HSE06 predicts that Zn2GeO4 (Pbam) has a calculated bandgap of 3.49 eV. Measurements on Zn2GeO4 (R-3) find a band gap of 4.4 eV (powder, diffuse reflectance). PET-OMat-S (machine-learned potential) gives Rh2MgIn (P4/mmm) a compression modulus of 129 GPa. HSE06 gives Mg4Rh3Ni (R-3m) an E_form of -0.53 eV/atom. CAM-B3LYP predicts that CaGaAlS4 (P4/nbm) (at the lattice parameters of SrGaAlS4) has a lowest q = 0 optical phonon frequency ν_opt (minus sign if imaginary) of 17.30 cm⁻¹. SCAN predicts that Al5N3O3 (Pmm2) has a calculated Eg^dir of 4.186 eV. HSE06 gives ScCu2 (P6/mmm) (remark: doubtful: it includes the strain energy of another functional's geometry) an E_form of -0.17 eV/atom. N12 predicts that ordered Cd0.6Hg0.4S0.2Te0.8 (R3m) has an E_form of -0.28 eV/atom. r2SCAN+rVV10 predicts that Sr2PbSnO6 (P2_1/c) has a V/N of 13.9 A^3/atom. r2SCAN+rVV10 gives Si4GeSn3 (Amm2) an E_form of 0.14 eV/atom. PET-OMAD-S (machine-learned potential) gives Y2S2Se (Immm) ([010], [100] shear strain component = +6.75%) a lowest q = 0 optical phonon frequency ν_opt (minus sign if imaginary) of 61.22 cm⁻¹. r2SCAN predicts that HfCoNiSi3 (R3m) (ε_biax = +1% in the (0001) plane, all other strains zero) has a mean density of states in a window of roughly ±0.2 eV centred on EF of 0.319 states/eV per atom, an E_strain of 3.411 meV/atom and a ⟨σ∥⟩ (tension positive) of 3.696 GPa. HSE06 predicts that Hf3In (Pm-3n) (pressure: 6 GPa) has a lowest q = 0 optical phonon frequency ν_opt (minus sign if imaginary) of 84.02 cm⁻¹.